Simulation summary

## mercury antimonide HgSb2 (Pna2_1)
HSE06 results
calculated bandgap energy: 0.57 eV

## Te4S (C2)
HSE06 results
calculated bandgap energy: 1.06 eV

## zinc beryllium selenide Zn3BeSe4 (I-42m)
G0W0 with spin-orbit coupling results
calculated bandgap energy: 3.34 eV

## BeSiB2O6 (Fdd2)
DD-r²SCANH results
calculated bandgap energy: 10.50 eV

## YPSe4 (P-1)
r²SCAN+rVV10 results
calculated bandgap energy: 1.46 eV

## magnesium niobium oxide Mg3Nb6O11 (P-3m1)
r²SCAN+rVV10 results
calculated bandgap energy: 0.48 eV

## As2Se5 (Fdd2)
DD-RSH-CAM with spin-orbit coupling results
calculated bandgap energy: 2.74 eV

## lead rhenium oxide Pb3Re3O11 (Pn-3)
r2SCAN results
calculated bandgap energy: 0.00 eV

## Ni3Sc12N12H2 (Immm)
r2SCAN results
calculated bandgap energy: 0.00 eV

## lutetium scandium aluminum oxide LuScAl2O6 (Ibca)
r2SCAN results
calculated bandgap energy: 4.55 eV

## barium niobium vanadium oxide Ba2NbVO6 (I4/mmm)
r²SCAN+U results
calculated bandgap energy: 0.54 eV

## LBO (LiB3O5)
HSE06 results
calculated bandgap energy: 8.35 eV
experiment: band gap = 7.75 eV (298 K, direct)

## As2S3 (Pnma)
HSE06 results
calculated bandgap energy: 1.80 eV
experiment: As2S3 (amorphous): optical gap = 2.28 eV (300 K, photon energy where absorption coefficient is 100 cm-1, optical absorption)

## titanium vanadium oxide TiV2O3 (P-3m1)
r2SCAN results
calculated bandgap energy: 0.00 eV

## MgZrOsSn intermetallic (F-43m)
r2SCAN results
calculated bandgap energy: 0.77 eV

## Pb2Ti3SnW3O18 (P-1)
G0W0 with spin-orbit coupling results
calculated bandgap energy: 3.19 eV

## Au3BS3 (P-3m1)
r²SCAN+rVV10 results
calculated bandgap energy: 0.97 eV

## Ba2La2Nd2Mg3HfTa2O18 (P2_1/c)
HSE06 results
remark: 4f levels left out
calculated bandgap energy: 5.74 eV

## delafossite PrCuO2
r²SCANh results
remark: 4f levels left out
calculated bandgap energy: 3.52 eV

## Pb4HfSn2TeO13 (P2_1)
HSE06 results
calculated bandgap energy: 2.58 eV

## 2H-WS2 (P63/mmc)
optB86b-vdW results
calculated bandgap energy: 1.00 eV
experiment: band gap = 1.35 eV (2H)

## MgCd3Si4P8 (P1)
HSEsol results
calculated bandgap energy: 2.30 eV

## GeTe2O8 (Cc)
HSE06 results
calculated bandgap energy: 3.46 eV

## Cd4Ge3SiAs8 (P-4)
HSE06 results
calculated bandgap energy: 0.75 eV

## Mg3IrO6 (R-3)
HSE06 results
calculated bandgap energy: 1.94 eV

## Be2GeSiN4 (P2_1)
HSE06 results
calculated bandgap energy: 6.09 eV

## scandium aluminum oxide ScAlO3 (P6_3/mmc)
GW (G0W0@r²SCAN) results
calculated bandgap energy: 7.12 eV

## CaAlSiH (P3m1)
HSE06 results
calculated bandgap energy: 0.89 eV

## B8 MgTe
r²SCAN+rVV10 results
calculated bandgap energy: 1.38 eV
experiment: MgTe (F-43m): band gap = 3.6 eV

## Li2MgGa4 intermetallic (P6_3/mmc)
r2SCAN results
calculated bandgap energy: 0.00 eV

## sodium yttrium scandium selenide Na2YScSe4 (R-3m)
HSE06 results
calculated bandgap energy: 2.45 eV

## α-PbO2-type GeO2
G0W0 with spin-orbit coupling results
calculated bandgap energy: 4.71 eV
experiment: GeO2 (rutile, P42/mnm): band gap = 4.68 eV